Calculated properties

r²SCAN+U with independent particles and r²SCAN+U's gap, where absorption reaches 1 per μm run on monoclinic Sr2YFeO6 [P2_1/c, no. 14] finished: photon energy at which the absorption coefficient reaches 1 μm⁻¹ = 1.45 eV
Boltzmann equation in the hybrid HSE06 run on monoclinic NaAuO2 [C2/m, no. 12], temperature: 300 finished: average κ_L at 300 K (HSE06, BTE) = 15.43 W m⁻¹ K⁻¹, phonon thermal conductivity κ_ph at 300 K in the direction of poorest heat conduction, calculated with HSE06 = 2.86 W m⁻¹ K⁻¹, maximum-to-minimum directional phonon thermal conductivity ratio at 300 K from HSE06 = 13.7, mean fractional phonon linewidth ⟨Γ/ω⟩ at T = 300 K from HSE06 = 2.8 %, proportion of lattice thermal conductivity due to interband phonon tunnelling at 300 K (Boltzmann transport, HSE06) = 1.00 %
DFT-r2SCAN run on monoclinic Ti3O5 [C2/m, no. 12] finished: bulk modulus B = 193 GPa
r²SCAN, with a core hole run on tetragonal Ni2Pd3 [P4/nmm, no. 129] finished: mean Ni 2p3/2 BE (with core hole) = 851.81 eV, site-to-site spread in Ni 2p3/2 binding energy (max − min) = 0.23 eV
DFT-r2SCAN run on tetragonal Ca3Y2Cu5O10 [P4/mmm, no. 123] finished: formation energy from the elements = -2.17 eV per atom
DFT-PBEsol run on cubic Laves phase TaBe2 finished: calculated VBM–CBM gap = 0.00 eV
DFT-r2SCAN run on Y2WO6 [P212121] finished: mean atomic volume = 13.0 Å³/atom [measured: volume 12.98 Å³/atom (diffraction)]
G₀W₀@r²SCAN, with spin-orbit coupling where it matters, averaged at 300 K, over all directions run on Ca2HfSnN4 [R-3m], start: r²SCAN, carriers: electrons finished: mean G₀W₀ electron effective mass = 0.49 mₑ